* Mg3CoNi2 (space group Fd-3m): r2SCAN meta-GGA atomic volume 15.0 Å³/atom
* TlYP2Se6 (space group P21): HSEsol atomic volume 25.7 Å³/atom
* CaTa4C5 (space group R-3m): r2SCAN meta-GGA atomic volume 11.9 Å³/atom
* Nd2ZnAl (space group No. 225): r2SCAN meta-GGA atomic volume 25.6 Å³/atom
* Eu2RuGe (space group No. 38): r2SCAN meta-GGA atomic volume 25.2 Å³/atom
* Tl2PdSe2 (space group No. 55): optB86b-vdW atomic volume 25.6 Å³/atom
* AuIn2SnP3 (space group No. 156): r2SCAN+rVV10 atomic volume 26.6 Å³/atom
* NaCaAl4 (space group F-43m): r2SCAN meta-GGA atomic volume 20.8 Å³/atom
* Pb2O(SeO4) (space group C2/m): r2SCAN meta-GGA atomic volume 16.6 Å³/atom
* LiMnNb2O6 (space group No. 146): r2SCAN meta-GGA atomic volume 11.1 Å³/atom
* Rh2CoSn (space group No. 225): DFT (PBE) atomic volume 15.0 Å³/atom
* PbLuCuSe3 (space group No. 63): r2SCAN+rVV10 atomic volume 23.1 Å³/atom
* chromium selenide bromide (space group No. 59): r2SCAN+rVV10 atomic volume 23.6 Å³/atom
* La2ScTiO6 (space group P21/c): r2SCAN meta-GGA atomic volume 12.9 Å³/atom
* tetradymite-type Hf2PTe2 (space group R-3m): r2SCAN meta-GGA atomic volume 25.7 Å³/atom
* Na11Bi4 (space group Pm): r2SCAN meta-GGA atomic volume 32.2 Å³/atom
* Ca3Mg3Sb4 (space group No. 186): r2SCAN meta-GGA atomic volume 29.1 Å³/atom
* HgAlF5 (space group No. 71): r2SCAN meta-GGA atomic volume 13.7 Å³/atom
* molybdenum trioxide (space group No. 8): r2SCAN+rVV10 atomic volume 13.9 Å³/atom [measured: MoO3 (Pnma): volume 12.69 Å³/atom (diffraction)]
* LaOs3Si2 (space group No. 191): r2SCAN meta-GGA atomic volume 16.9 Å³/atom
* BaCrMn3As3 (space group No. 67): r2SCAN meta-GGA atomic volume 21.3 Å³/atom
* Rh6Al5Si2 (space group No. 166): r2SCAN meta-GGA atomic volume 13.7 Å³/atom
* MnPdGa (space group No. 194): r2SCAN meta-GGA atomic volume 15.1 Å³/atom
* Ca2(BH4)3Cl (space group C2221): r2SCAN meta-GGA atomic volume 10.6 Å³/atom